Calculated properties

- trigonal Zr₂TiO₆ (space group P-3m1, no. 164): rSCAN volume 10.4 Å³ per atom
- tetragonal Fe₂HoSrO₅ (space group P4/nmm, no. 129): PBE+U volume 13.0 Å³ per atom
- Ga5AlN6 (space group Cm), -3.6% biaxial strain in the (001) plane: GFN1-xTB (tight binding) volume 12.3 Å³ per atom
- zinc-blende InP (space group F-43m): PBE volume 26.8 Å³ per atom [experiment: volume = 25.41 Å³/atom (diffraction)]
- hexagonal Al₂GaInN₄ (space group P-6m2, no. 187), at p = 4 GPa: PBEsol volume 11.3 Å³ per atom
- spinel Sc₂MgS₄, initial space group I41/amd: LDA volume 20.5 Å³ per atom [experiment: volume = 21.43 Å³/atom (diffraction)]
- ilmenite-type MgGeO3 (space group R-3): PET-OMat-S+D3(BJ) (machine-learned potential) volume 9.9 Å³ per atom [experiment: volume = 9.67 Å³/atom (diffraction)]
- cubic BiK₃ (space group Fm-3m, no. 225): PBEsol volume 39.1 Å³ per atom [experiment: BiK3 (P63/mmc): volume = 45.17 Å³/atom (diffraction)]
- monoclinic MgSiO₃ (space group C2/m, no. 12): MACE-MPA-0 (machine-learned potential) volume 9.4 Å³ per atom [experiment: MgSiO3 (Pbca): volume = 10.39 Å³/atom (diffraction)]
- monoclinic NiPd₄Pt₃Si₈ (space group Pm, no. 6), uniaxially strained by +1.5% along [100]: MACE-MPA-0 (machine-learned potential) volume 14.7 Å³ per atom
- PbCdF4 (space group P4/mmm), +1.5% uniaxial strain along [110]: PBE volume 15.8 Å³ per atom
- Sr3SnTi2O9 (space group Cmmm), +2.4% biaxial strain in the (001) plane: PBEsol volume 12.8 Å³ per atom
- TiO2-II (space group Pbcn), -0.8% uniaxial strain along [001]: MACE-MPA-0 (machine-learned potential) volume 10.5 Å³ per atom [experiment: unstrained TiO2 (P42/mnm): volume = 10.41 Å³/atom (diffraction)]
- CaCdZn2O4 (space group Amm2), -1.5% biaxial strain in the (010) plane: vdW-DF-C09 volume 14.5 Å³ per atom
- monoclinic AlIn₂SbAs₂ (space group Cm, no. 8): PBE volume 29.5 Å³ per atom
- monoclinic Al₄AsSb₃ (space group Cm, no. 8), -0.75% (010) biaxial strain: PBE volume 28.5 Å³ per atom